[PBEsol] Fe₈Ag in I4/mmm, No. 139, FM ordering: net moment = 2.17 μB/atom
[r2SCAN] La₃Pt₂AuIn₃ in P6̄2m, No. 189: energy of formation = -1.03 eV/atom
[r2SCAN] H₂V₂O₅ in C2/m, No. 12, biaxially strained by -1.2% in the (001) plane: volume = 9.1 Å³/atom
[HSE06] Cd2Sn2Se3Te in Amm2, on the lattice of Pb2Sn2Se3Te: computed band gap = 0.00 eV
[vdW-DF2] Mg2GaBiO6 in R3: lowest optical phonon at the zone centre (negative if imaginary) = 159.2 cm⁻¹
[HSE06+D3] CH₆N₄O₄ in P2₁/c, No. 14, under 2 GPa: longest distance from O to its first shell of neighbours = 1.254 Å, change in volume = -7.328 %
[PET-OMat-S (machine-learned potential)] SrGaTaO₅ in C2/c, No. 15, +1.5% strain applied along the [010] axis: volume = 14.2 Å³/atom
[optPBE-vdW] MnFe2Si in Pm-3m (remark: not the ground state; doubtful: it includes the strain energy of another functional's geometry): energy relative to the Fm-3m order = 97.02 meV/atom
[SG4] Cd₃Be₂Se₅ in Imm2, No. 44: energy of formation = -0.56 eV/atom
[r2SCAN] In₂Ga₃P₂Sb₃ in R3m, No. 160: energy of formation = -0.23 eV/atom
[WC] Sr4WSnO8 in P4/mmm: density of states within about 0.4 eV of the Fermi level = 0.198 states/eV per atom
[r2SCAN] Cu₄Ni₂SiGeO₁₀ in Cm, No. 8, +0.75% strain applied along the [001] axis: longest distance from Ni to its first shell of neighbours = 2.170 Å, mean transverse strain = -0.266 %
[PBEsol] SrHOBr in C2/m, No. 12: elastic Debye temperature = 194.8 K
[SevenNet-l3i5 (machine-learned potential)] Mn₃Co₂PtNi₂ in Fmm2, No. 42 (remark: doubtful: it relaxed to a cell whose proportions differ from the given one's by over 8%): energy of formation = -0.02 eV/atom
[HSE06+D3] mercurous iodide in I4/mmm, No. 139: lattice constant a = 5.044 Å, lattice constant c = 11.70 Å, density = 7.306 g/cm³, mean distance to the nearest neighbour = 2.679 Å, shortest distance from Hg to its first shell of neighbours = 2.625 Å, longest distance from Hg to its first shell of neighbours = 2.733 Å; vs experiment: a = 4.92, c = 11.61 Å (tetragonal), density = 7.7 g/cm³ (tetragonal, X-ray density)
[MGGAC] Mn₂Ga₂Si in P3̄m1, No. 164, biaxially strained by -2% in the (0001) plane: net moment = 0.92 μB/atom
[r2SCAN] FrK₂NbO₄ in I4̄2m, No. 121: volume = 22.0 Å³/atom
[SCAN] PbTi₂RuO₆ in Fm3̄m, No. 225, under 8 GPa: computed band gap = 0.00 eV
[r2SCAN] V₂AgO₆ in P1̄, No. 2, under 4 GPa: largest spin moment on one atom = 0.094 μB
[PET-OMat-S (machine-learned potential)] RuFeP₂ in P2₁/m, No. 11 (remark: without LO-TO splitting): top optical phonon = 426 cm-1
[MACE-MPA-0 (machine-learned potential)] Al₃S₄ in Fd3̄m, No. 227: bulk modulus = 79 GPa
[PBEsol] KAlSnPbO₆ in R3, No. 146: volume = 12.8 Å³/atom
[HSE06] barium fluoride in P6₃/mmc, No. 194, under 12 GPa: onset of strong absorption (10 per μm) = 9.273 eV, reflectance at 589 nm = 5.818 %, refractive index at 589 nm = 1.636, extinction coefficient at 589 nm = 0.000, refractive index at 193 nm = 1.742, extinction coefficient at 193 nm = 0.000; vs experiment: BaF2 (Fm-3m) at ambient pressure: refractive index = 1.42 (at 10000 nm)
[OFR2] LaIrSi in P2₁3, No. 198, under 1 GPa: volume = 21.4 Å³/atom; vs experiment: LaIrSi (P213) at ambient pressure: volume = 21.47 Å³/atom (diffraction)